crystal  space group  system  functional  remark  result  measured
GeSb2Sc2Te7  P-3m1, No. 164  neutral Ge antisite on the Sb site, 36-atom cell  HSE06  -  computed largest spacing between adjacent energy levels near the Fermi level 0.472 eV; computed gap between the highest occupied and lowest unoccupied levels 0.000 eV  -
MgVO3  Cmcm  -  DD-PBE0  doubtful  computed largest spacing between adjacent energy levels near the Fermi level 5.061 eV  -
BaZnO2  Cmcm  neutral Zn vacancy, 32-atom cell  DD-RSH-CAM  -  computed largest spacing between adjacent energy levels near the Fermi level 2.584 eV; computed gap between the highest occupied and lowest unoccupied levels 1.980 eV; total spin magnetic moment of the cell 2 μB; highest spin magnetic moment among all atomic sites 0.754 μB  -
HfO8Zr3  I-42m, No. 121  neutral interstitial Li, 24-atom cell  LDA  doubtful: the moment doesn't fit the electron count, so bands are partly filled on this k-mesh  computed largest spacing between adjacent energy levels near the Fermi level 3.520 eV; computed gap between the highest occupied and lowest unoccupied levels 0.000 eV  -
RbK2TeH  P4/mmm  -  TASK  -  computed largest spacing between adjacent energy levels near the Fermi level 5.077 eV; computed gap between the highest occupied and lowest unoccupied levels 5.077 eV  -
AlN7Sc6  R-3, No. 148  neutral interstitial N, 28-atom cell  HLE16  -  computed largest spacing between adjacent energy levels near the Fermi level 0.347 eV; computed gap between the highest occupied and lowest unoccupied levels 0.000 eV  -
low quartz (O2Si)  -  Se incorporated on the O sublattice, 1 in 18  LDA  -  computed largest spacing between adjacent energy levels near the Fermi level 3.934 eV; computed gap between the highest occupied and lowest unoccupied levels 3.934 eV  undoped O2Si (quartz, P3121): band gap = 9.0 eV (approximate)
Cs2GeSe3  C2/m, No. 12  -  HSE06  -  computed largest spacing between adjacent energy levels near the Fermi level 2.689 eV; computed gap between the highest occupied and lowest unoccupied levels 2.689 eV  -
Cd3ZnTe4  Pm  neutral Cd-on-Zn antisite, 32-atom cell  HSE06  -  computed largest spacing between adjacent energy levels near the Fermi level 1.640 eV; computed gap between the highest occupied and lowest unoccupied levels 1.640 eV  -
CoSb2O3Br2  -  S substituting for O (site 2 of 2) in a sheet, 1 in 12  r2SCAN+rVV10  not the ground state  computed largest spacing between adjacent energy levels near the Fermi level 1.767 eV; computed gap between the highest occupied and lowest unoccupied levels 1.767 eV  -
MgS2TeZn2  P3m1, No. 156  neutral Mg antisite on the Zn site (next to 1 S and 3 Te), 54-atom cell  r2SCAN  -  computed largest spacing between adjacent energy levels near the Fermi level 1.011 eV; computed gap between the highest occupied and lowest unoccupied levels 1.011 eV  -
AsBrHg3S4  P6_3mc, No. 186  In incorporated on the Hg sublattice, 1 in 12  HSE06  -  computed largest spacing between adjacent energy levels near the Fermi level 1.895 eV; computed gap between the highest occupied and lowest unoccupied levels 0.000 eV  AsBrHg3S4 (P63mc): optical gap = 2.43 eV (taken as an indirect gap, at room temperature, from a Tauc plot of absorption, on a single crystal)
Ca3SiO5  P63mc  Al substituting for Si, 1 in 4  r2SCAN  -  computed largest spacing between adjacent energy levels near the Fermi level 3.504 eV; computed gap between the highest occupied and lowest unoccupied levels 0.000 eV  -
Ge5SnTe6  Pm, No. 6  C incorporated on the Ge sublattice (site 3 of 3), 1 in 10  HSE06  -  computed largest spacing between adjacent energy levels near the Fermi level 0.458 eV; computed gap between the highest occupied and lowest unoccupied levels 0.458 eV  -
NbO8Sc2Ta  P2, No. 3  -  mBJ  -  computed largest spacing between adjacent energy levels near the Fermi level 4.444 eV; computed gap between the highest occupied and lowest unoccupied levels 4.444 eV  -
AlB6N7  C2  neutral Al vacancy, 56-atom cell  HISS  -  computed largest spacing between adjacent energy levels near the Fermi level 2.939 eV; computed gap between the highest occupied and lowest unoccupied levels 2.365 eV; total spin magnetic moment of the cell 3 μB; highest spin magnetic moment among all atomic sites 0.483 μB  -
InSe2  -  neutral In vacancy in a sheet, 24-atom cell  r2SCAN+D3(BJ)-ATM  -  computed largest spacing between adjacent energy levels near the Fermi level 0.725 eV; computed gap between the highest occupied and lowest unoccupied levels 0.000 eV  -
Cd2HgSe5Zn2  R3m, No. 160  -  HSE06  -  computed largest spacing between adjacent energy levels near the Fermi level 1.067 eV; computed gap between the highest occupied and lowest unoccupied levels 1.067 eV  -
Hg2Mo2O7  P-1, No. 2  -  PBEsol  -  computed largest spacing between adjacent energy levels near the Fermi level 2.049 eV; computed gap between the highest occupied and lowest unoccupied levels 2.049 eV  -
chalcopyrite AgGaSe2  I-42d  Te substituting for Ga, 25% Te  HSE06  -  computed largest spacing between adjacent energy levels near the Fermi level 0.802 eV; computed gap between the highest occupied and lowest unoccupied levels 0.802 eV; total spin magnetic moment of the cell 1 μB; highest spin magnetic moment among all atomic sites 0.296 μB  undoped AgGaSe2 (I-42d): band gap = 1.83 eV
zinc-blende BP  F-43m  Cr substituting for B, 1 in 27  r2SCAN+rVV10  -  computed largest spacing between adjacent energy levels near the Fermi level 0.691 eV; computed gap between the highest occupied and lowest unoccupied levels 0.000 eV  undoped BP (F-43m): band gap = 2.0 eV (298 K)
HgTe4Zn3  Pmn2_1, No. 31  -  HSE06  -  computed largest spacing between adjacent energy levels near the Fermi level 1.573 eV; computed gap between the highest occupied and lowest unoccupied levels 1.573 eV  -
Bi2Cl2MgMnS4  C2/m, No. 12  neutral Cl vacancy, 30-atom cell  r2SCAN+rVV10  not the ground state  computed largest spacing between adjacent energy levels near the Fermi level 0.613 eV; computed gap between the highest occupied and lowest unoccupied levels 0.000 eV  -
Re2SeTe3  P-1, No. 2  -  PBE0  -  computed largest spacing between adjacent energy levels near the Fermi level 1.545 eV; computed gap between the highest occupied and lowest unoccupied levels 1.545 eV  -